{"compound": "IrCoAl₂", "space_group": "P4/mmm, tetragonal", "method": "r2SCAN", "D(E) averaged from about 0.2 eV below to about 0.2 eV above E_F [states/eV per atom]": 0.216, "spin polarization P close to the Fermi level [%]": 31.65, "largest single-site spin moment (m_max) [μB]": 0.564}
{"compound": "Pb₅Zn₅Se₈Te₂", "space_group": "P1, triclinic", "system": "point defect S_{Se} (site 8 of 8), 1 in 16", "method": "r2SCAN+SOC", "remark": "doubtful: it includes the strain energy of another functional's geometry", "energy of substitution [eV]": -0.03}
{"compound": "Ti₂NbSi₆", "space_group": "C222, orthorhombic", "system": "point defect Nb_{Si}⁰ (10-fold site), 36-atom cell, from the pure elements", "method": "PET-MAD-S 1.6 (machine-learned potential)", "formation enthalpy [eV]": 1.55}
{"compound": "spinel nickel cobalt sulfide", "method": "PBEsol+DMFT", "maximum long-time d-shell magnetic moment in the paramagnetic phase [μB]": 0.125, "largest instantaneous d-electron local moment [μB]": 1.347}
{"compound": "Cr₂Pd₂C(101̄1) surface", "space_group": "R3̄m, rhombohedral", "system": "9.6 Å film", "method": "r2SCAN", "remark": "doubtful", "avg. NN distance r_NN [Å]": 2.215, "z_max − z_min of the slab's atomic positions [Å]": 9.092, "closest atom–atom distance [Å]": 1.924}
{"compound": "Nb4CoNi5Al2", "space_group": "Amm2", "method": "PBEsol", "V/N [Å³ per atom]": 13.1}
{"compound": "RuPd₂Pt₆", "space_group": "Immm, orthorhombic", "method": "PBEsol", "spin polarization P close to the Fermi level [%]": -0.12}
{"compound": "scandium niobate(010) surface", "space_group": "C2/c, monoclinic", "system": "10.5 Å film", "method": "HISS", "remark": "doubtful: the cells may differ in a second way, such as a distortion that only some of them made, so their differences needn't come from the stated change", "theoretical E_g^dir [eV]": 5.806, "experiment": "bulk ScNbO4 (monoclinic wolframite-type, P2/c): band gap 4.8 eV (powder, UV-vis diffuse reflectance)"}
{"compound": "Zn₃In₂Ge₃N₈", "space_group": "Pm, monoclinic", "system": "point defect Vac_{N}⁰ (site 6 of 8), 32-atom cell", "method": "r2SCAN", "average outward relaxation of the first-neighbor shell around the defect [Å]": -0.070, "greatest distance moved by any host atom [Å]": 0.157}
{"compound": "RuRh₂Ga₃", "space_group": "P3̄m1, trigonal", "system": "point defect Vac_{Ru}⁰, 36-atom cell, from the pure elements", "method": "SOGGA11", "remark": "doubtful: it includes the strain energy of another functional's geometry", "formation enthalpy [eV]": 0.07}
{"compound": "PdAuIn2", "system": "(110) film, about 12 Å thick", "method": "r2SCAN", "remark": "doubtful", "WF [eV]": 4.39}
{"compound": "MgVRu₂(110) surface", "space_group": "P4/mmm, tetragonal", "system": "4.2 Å film", "method": "r2SCAN+rVV10", "D(E) averaged from about 0.2 eV below to about 0.2 eV above E_F [states/eV per atom]": 1.012}